First-principles data

* Sr2TiNbO6 [P4/mmm], +3% shear deformation between [110] and [001]: PBE density of electronic states g(E) within roughly 0.2 eV on either side of the Fermi level 0.194 states/eV per atom
* KNiO2 [I-42d]: PET-OMat-S (machine-learned potential) (remark: without LO-TO splitting) highest phonon wavenumber at q = 0 (without LO–TO splitting) 697 cm⁻¹
* PbVO2Se [P4/mmm]: PBE magnetic moment per atom 0.21 μ_B/atom
* In2Te5 [I4/m]: PBEsol (remark: doubtful) static dielectric constant ε0 24.5
* HfTiTe6, sheet: rSCAN (remark: doubtful) work function Φ 5.04 eV
* HfNb3O8 [Cmmm], +1.6% uniaxial deformation along [100]: PBE density of electronic states g(E) within roughly 0.4 eV on either side of the Fermi level 0.520 states/eV per atom
* B2 NbRu [Pm-3m]: rVV10 cell volume per atom 16.3 A^3/atom; vs experimental value: volume = 16.14 Å³/atom (diffraction)
* rubidium chloride [Pm-3m]: PBEsol static dielectric constant ε0 7.7; vs experimental value: RbCl (NaCl type, Fm-3m): static permittivity = 4.92
* ZrTi2Zn2Sn2 [Fmmm], -2% equibiaxial strain in (010): PBE cell volume per atom 18.2 A^3/atom
* HfVS4, sheet: PBE density of electronic states g(E) within roughly 0.2 eV on either side of the Fermi level 0.683 states/eV per atom, largest atomic spin magnetic moment 0.001 μB, spin polarization near the Fermi level 85.27 %
* Hg2Zn3SeTe4 [Imm2], +3% biaxial strain in the (001) plane, other dimensions held: LDA avg. in-plane stress (+ = tension) 3.059 GPa
* cubic strontium titanate [Pm-3m]: PBE0 calculated lowest direct band-gap energy E_dir 4.409 eV; vs experimental value: smallest direct gap = 3.75 eV (perovskite, ellipsometry)
* rock-salt LiCl [Fm-3m]: rev-vdW-DF2 calculated band-gap energy 6.37 eV; vs experimental value: band gap = 9.4 eV (NaCl structure)
* Cu6TeSe5 [P3m1], -2% equibiaxial strain in (0001): PBE cell volume per atom 20.5 A^3/atom
* Sr2TiPbO6 [Fm-3m]: WC electron effective mass 0.37 m₀
* MoSSe [P-3m1], -4.5% equibiaxial strain in (0001): GFN1-xTB (tight binding) (remark: doubtful: it relaxed to a cell whose proportions differ from the given one's by over 8%) strain energy per atom 44.04 meV per atom, avg. in-plane stress (+ = tension) -8.818 GPa
* β-Si3N4 [P63/m]: PBE crystal density 3.134 g cm⁻³, mean NN distance 1.744 Å, a-axis lattice constant 7.661 Å, lattice constant c 2.925 Å, ⟨d⟩ from the Si site to its 4 NNs 1.746 Å; vs experimental value: density = 3.2 g/cm³ (β, whisker), a = 7.608, c = 2.911 Å (β)
* Ca3BN2Br3 [R32], +1% equibiaxial strain in (0001): r2SCAN reciprocal of the direction-averaged inverse hole effective mass 3.234 m₀, strain energy per atom 0.679 meV per atom, avg. in-plane stress (+ = tension) 0.508 GPa
* Sn6As3I2Cl [C2/m], under 1.5 GPa: MACE-MPA-0 (machine-learned potential) cell volume per atom 29.1 A^3/atom
* Ti3Mo3Al2C4 [P-3m1]: PBEsol formation energy per atom -0.59 eV/atom
* B2 MnPd, under uniaxial strain of +2% in the [001] direction, other dimensions fixed: PET-OMat-S (machine-learned potential) strain energy per atom 2.257 meV per atom, uniaxial normal stress (compression negative) 2.320 GPa
* molybdenum trioxide [Ama2]: LDA (remark: doubtful) electron effective mass 0.88 m₀
* Sn3GeSi2N8 [C2], +1.6% uniaxial deformation along [010]: PBE a-axis lattice constant 9.800 Å, lattice parameter b 7.314 Å, lattice constant c 6.834 Å, crystal density 5.567 g cm⁻³, mean NN distance 1.824 Å, shortest Ge–X distance (X in the first shell) 1.911 Å
* AlGa2N3 [P-3m1], on the lattice of AlSc2N3: PBE incompressibility 123 GPa
* MgCdH3F [Amm2]: r2SCAN cell volume per atom 11.5 A^3/atom
* Pb2HfTiO6 [I4mm], under 5 GPa: rev-vdW-DF2 reciprocal of the direction-averaged inverse hole effective mass 0.448 m₀
* Pb2ZrSnO6 [P4/mmm]: SevenNet-l3i5 (machine-learned potential) incompressibility 150 GPa
* NaClF2 [R-3m]: PET-MAD-S 1.6 (machine-learned potential) cell volume per atom 15.9 A^3/atom
* LaAl2B [P6_222], -2% uniaxial deformation along [11-20]: PET-OMAD-S (machine-learned potential) strain energy per atom 2.841 meV per atom, uniaxial normal stress (compression negative) -2.489 GPa
* PbGe2SnTe5 [P3m1], +2% biaxial strain in the (0001) plane: SCAN (remark: doubtful) density of electronic states g(E) within roughly 0.2 eV on either side of the Fermi level 0.431 states/eV per atom
* Cd4CCl4 [I4/mmm]: r2SCAN formation energy per atom -0.48 eV/atom
* strontium aluminum tantalate [P4/mmm], +0.5% equibiaxial strain in (001): r2SCAN a-axis lattice constant 3.952 Å, lattice constant c 7.785 Å, crystal density 6.545 g cm⁻³, mean NN distance 2.086 Å, shortest Ta–X distance (X in the first shell) 1.958 Å, longest Ta–X distance (X = first-shell neighbor) 1.976 Å